Computed values

monoclinic NaSbS2 (C2/m) | r²SCAN | volume: 23.6 Å³/atom; vs experiment: NaSbS2 (P-1): volume 23.95 Å³/atom (diffraction)
orthorhombic WTaRbO6 (Imma) | r²SCAN | volume: 15.4 Å³/atom
Ta7V2O9 (P2/m) | GGA-PBE | volume: 12.2 Å³/atom
orthorhombic GeSi3C4 (Pmn2_1) | GGA-PBE | volume: 10.9 Å³/atom
monoclinic Au2Ba3O6 (C2/m) | r2SCAN+rVV10 | volume: 17.5 Å³/atom
cristobalite-like GeSe2 (I-42d) | r2SCAN+rVV10 | volume: 27.0 Å³/atom
Tl3BS3 (P21/m) | r2SCAN+rVV10 | volume: 24.7 Å³/atom; vs experiment: volume 24.98 Å³/atom (diffraction)
orthorhombic SnTe (Cmc2_1) | r2SCAN+rVV10 | volume: 32.3 Å³/atom; vs experiment: SnTe (Fm-3m): volume 31.55 Å³/atom (diffraction)
hexagonal Re2Hf (P6_3/mmc) | r²SCAN | volume: 17.1 Å³/atom
Fe7SnN2 (P4/mmm) | GGA-PBE | volume: 11.0 Å³/atom
tetragonal AuCa2NaO4 (P4/m) | r²SCAN | volume: 13.5 Å³/atom
tetragonal CoFeHf2As2 (I-42d) | GGA-PBE | volume: 16.6 Å³/atom
tetragonal SnLaAsP (P4/nmm), non-spin-polarized | r²SCAN | volume: 27.3 Å³/atom
cubic AlRe2Nb (Fm-3m), non-spin-polarized | r²SCAN | volume: 15.2 Å³/atom
tetragonal ZnBaSi (P4/nmm) | r²SCAN | volume: 25.7 Å³/atom; vs experiment: ZnBaSi (P63/mmc): volume 26.90 Å³/atom (diffraction)
monoclinic MnNi4Li3O8 (C2/m) | r²SCAN | volume: 8.6 Å³/atom
SrOs2O6 (Pmma) | r²SCAN | volume: 12.8 Å³/atom
hexagonal GaInO3 | r²SCAN | volume: 11.5 Å³/atom; vs experiment: volume 11.42 Å³/atom (diffraction)
monoclinic InPd9 (C2) | GGA-PBE | volume: 15.8 Å³/atom
LiTiCl4 (Fmmm) | r2SCAN+rVV10 | volume: 21.4 Å³/atom
Cs2PdCl5 (P4/mmm) | r²SCAN | volume: 33.5 Å³/atom
orthorhombic MnNa2I4 (Pbam) | r2SCAN+U+rVV10 | volume: 33.6 Å³/atom
orthorhombic Ti2KF7 (Amm2) | r2SCAN+U | volume: 16.0 Å³/atom
orthorhombic CoVB3 (Cmcm) | GGA-PBE | volume: 8.5 Å³/atom; vs experiment: volume 7.95 Å³/atom (diffraction)
orthorhombic Co4La2Ba2O11 (Pmmm) | r2SCAN+U | volume: 12.8 Å³/atom
cubic Co2W3Si (Fd-3m) | r²SCAN | volume: 13.1 Å³/atom
pyrite FeS2 (Pa-3), no spin | r²SCAN | volume: 13.1 Å³/atom; vs experiment: FeS2 (Pa-3): volume 13.25 Å³/atom (diffraction)
hexagonal Cd3Ti2C (P6_3/mmc) | r²SCAN | volume: 16.9 Å³/atom
orthorhombic BiSeI (Pnma) | r2SCAN+D4 | volume: 33.7 Å³/atom; vs experiment: volume 32.34 Å³/atom (293 K, diffraction)
TaRhB (Cmcm) | r²SCAN | volume: 12.2 Å³/atom
tetragonal Mo2YKO8 (P422) | r²SCAN | volume: 13.5 Å³/atom
orthorhombic Cu2Ac2O5 (Pmmm) | r²SCAN | volume: 13.6 Å³/atom